First-principles data

rock-salt NaCl (Fm-3m) was studied in PBEsol, at 300 K with vibrations, on the crystal relaxed again in that, where its volume equals 22.9 Å³/atom. When it is measured, the volume is 22.43 Å³/atom (diffraction).

beta-Ga2Se3 (Cc) was studied in PBE+D3, where its lattice constant a equals 6.681 Å, its lattice constant b equals 11.662 Å, its lattice constant c equals 6.665 Å and its cell angle β equals 108.90 degrees. Measurements on it find a = 6.66 Å (diffraction structure determination, on the paper's own axes).